{"compound": "Cu2TiSe2Te", "space_group": "Imm2", "system": "biaxially strained by -1.5% in the (001) plane", "method": "r²SCAN", "volume [Å³/atom]": 23.2}
{"compound": "BaSrCuAsO", "space_group": "Cm", "method": "r²SCAN+D4", "hole mass (harmonic mean over directions) [m_e]": 0.370}
{"compound": "Ti2CoAu", "space_group": "P4/mmm", "method": "r²SCAN+rVV10", "computed band gap [eV]": 0.00}
{"compound": "Ta3B2", "space_group": "P4/mbm", "system": "+1% axial strain in the [100] direction", "method": "MACE-MPA-0 (machine-learned potential)", "volume [Å³/atom]": 12.8}
{"compound": "Rh2MnIn", "space_group": "P4/mmm", "method": "PET-OMat-S (machine-learned potential)", "elastic constant C44 [GPa]": 87.18, "Poisson's ratio (Hill average)": 0.306, "longitudinal speed of sound in a polycrystal [km/s]": 4.919, "transverse speed of sound in a polycrystal [km/s]": 2.602, "elastic Debye temperature [K]": 347.2}
{"compound": "Rb4SiO4", "space_group": "P-1", "system": "-2% axial strain in the [100] direction", "method": "r²SCAN", "energy relative to the unstrained cell [meV/atom]": 0.805, "uniaxial stress, positive in tension [GPa]": -0.611}
{"compound": "LiMgPtBi", "space_group": "F-43m", "method": "PBEsol", "lowest optical phonon at the zone centre (negative if imaginary) [cm⁻¹]": 80.08}
{"compound": "Rh2Ir4In7Sn", "space_group": "Pm", "method": "PET-OMat-S (machine-learned potential)", "remark": "without LO-TO splitting", "highest zone-center phonon frequency [cm-1]": 190}
{"compound": "Al4ZrGeS10", "space_group": "Amm2", "system": "biaxially strained by -0.5% in the (100) plane", "method": "TASK", "hole mass (harmonic mean over directions) [m_e]": 0.577}
{"compound": "α-N", "space_group": "Pa-3", "system": "P = 8 GPa", "method": "DD-PBE0", "computed smallest direct gap [eV]": 12.09, "experiment": "N2 (Pa-3): optical gap 8.5 eV (film, 6 K, VUV absorption)"}
{"compound": "Ag2HfTeO6", "space_group": "R3", "method": "TPSS", "formation energy [eV/atom]": -1.44}
{"compound": "ordered In0.5Al0.5Sb0.25As0.75", "space_group": "P3m1", "method": "r²SCANh", "computed smallest direct gap [eV]": 0.982}